Calculated properties

formula  symmetry  system  method  remark  calculated band-gap energy [eV]  measured
K2CuSb  No. 63  -  HSE  -  1.76  -
rock-salt TiN  Fm-3m  -  r²SCAN  -  0.00  band gap = 0 eV (rock-salt (B1), a metal, no gap)
Ba(OH)2·H2O  Pm  -  HSE  -  6.39  -
Ru2NbSn  Fm-3m  -  GGA-PBEsol  -  0.00  -
Cs3AuC4  R-3m  -  HSE  -  3.83  -
CdSnBi  C2/m  -  r²SCAN  -  0.00  -
cubic perovskite AgZnF3  -  -  DD-r2SCANH with spin-orbit coupling  -  6.04  -
lutetium metaphosphate  No. 155  -  DD-r2SCANH with spin-orbit coupling  -  11.06  -
barium disilicide  No. 212  -  GGA-PBE  -  0.00  BaSi2 (Pnma): band gap = 1.3 eV
K4IrO4  C2/m  -  HSE  -  2.40  -
LiCrVO3  C2/m  -  r2SCAN+U  -  1.66  -
lanthanum sulfide iodide  No. 14  -  HSE  -  3.16  -
aluminum phosphide  No. 223  -  r²SCAN  -  1.74  AlP (F-43m): band gap = 2.5 eV (300 K)
BaNd2MgO5  Immm  -  HSE  4f levels left out  4.11  -
CsFeUO5  No. 164  -  GGA-PBEsol  -  1.20  -
LuMnAsSe  Pmmn  -  HSE  -  0.70  -
KRhS2  No. 166  -  r²SCAN  -  1.29  -
ThI2Br2  No. 82  -  HSE  -  3.36  -
lanthanum nitride  No. 62  -  HSE  -  0.87  -
YMn4Pt2Ge2  No. 139  -  r2SCAN+rVV10  -  0.00  -
chalcopyrite zinc germanium phosphide  -  -  DD-RSH-CAM with spin-orbit coupling  -  1.90  band gap = 2.2 eV (chalcopyrite, 0 K, direct)
cesium dichloroiodide  No. 58  -  HSE  -  3.50  -
YNp2CN2  No. 129  -  r²SCAN  -  0.00  -
LaCoO3  P-1  -  r2SCANh  -  1.79  LaCoO3 (R-3c): band gap = 0.3 eV
Na3Hg2  No. 136  -  r²SCAN  -  0.00  -
W3AsTe5  No. 166  -  HSE  -  1.11  -
V2CP MAX phase  -  -  r²SCAN  -  0.00  -
Tl2Ge2Se5  No. 15  -  HSEsol  -  2.13  Tl2Ge2Se5 (monoclinic): band gap = 2.0 eV
lead selenide  No. 167  -  HSE  -  1.56  PbSe (Fm-3m): band gap = 0.26 eV (295 K, optical absorption edge)
NbCrSi  No. 189  spin-unpolarized  r²SCAN  -  0.00  -
zircon-type yttrium phosphate  -  -  HSE  -  7.84  band gap = 8.1 eV
CsAg2BS3  No. 59  -  HSE  -  2.13  -